{"formula": "Zr3N4", "sg": "#12", "xc": "r2SCAN", "formation energy [eV atom⁻¹]": -1.79}
{"formula": "NiLaAsO (101) surface", "sg": "#129", "case": "nonmagnetic calculation", "xc": "PBE", "work function φ [eV]": 3.93}
{"formula": "CuScGe2", "sg": "#129", "xc": "r2SCAN", "average volume per atom [A^3/atom]": 16.6}
{"formula": "Ir3BaLi2", "sg": "#191", "xc": "PBE", "calculated density [g cm⁻³]": 11.25, "decomposition energy ΔEd (compound minus competing phases) [meV atom⁻¹]": 68, "cohesive energy (E_coh) [eV atom⁻¹]": 4.64, "density of states at the Fermi level [per eV per atom]": 0.94}
{"formula": "Au3Ag/Au(111) surface at 10000 Pa and 400 °C", "xc": "PBE", "lowest second-layer exchange energy [eV]": -0.19, "activation barrier for the O + H reaction [eV]": 0.77, "activation energy for OH + H [eV]": 0.39, "log10 of the cleaning time in s": -0.12}
{"formula": "Au", "sg": "Fm-3m", "case": "(111) surface", "expt.": "work function 5.5 eV ((111) face, two-photon photoemission)", "xc": "PBE", "work function φ [eV]": 5.15}
{"formula": "ScO(OH)", "sg": "Cmc21", "xc": "r²SCAN+rVV10", "energy gain upon hole self-trapping [eV]": 0.43, "STH level depth [eV]": 2.11}
{"formula": "carbon-doped GaAs with a dopant concentration of 10^16.4 cm⁻³, annealed at 400 °C after growth at 600 °C, an anion share of 0.38 and a hydrogen pressure of 10^−1 bar", "xc": "HSE (33% exact exchange) defect and phase energies with PBEsol corrections in mass action", "dopant supersaturation [eV]": 1.36}
{"formula": "CaPtBe", "sg": "I41md", "xc": "r²SCAN+rVV10", "calculated density [g cm⁻³]": 7.35, "decomposition energy ΔEd (compound minus competing phases) [meV atom⁻¹]": 75, "cohesive energy (E_coh) [eV atom⁻¹]": 4.76, "density of states at the Fermi level [per eV per atom]": 0.45}
{"formula": "PdZrP (210) surface", "sg": "#62", "xc": "RPBE", "RPBE E_ads(N2, molecular) [eV]": -0.33}
{"formula": "PaSiSe", "sg": "P4/nmm", "xc": "r2SCAN", "remark": "the magnetic order is undecided", "maximum on-site magnetic moment [μ_B]": 0.18, "μ0M [T]": 0.00, "absolute value of the spin polarization at EF [%]": 0.0, "lowest energy among non-FM spin configurations, referenced to FM [meV per magnetic atom]": -2}
{"formula": "Cr2ZnO7", "sg": "#5", "xc": "r²SCAN+U", "magnetization M [μB per atom]": 0.00}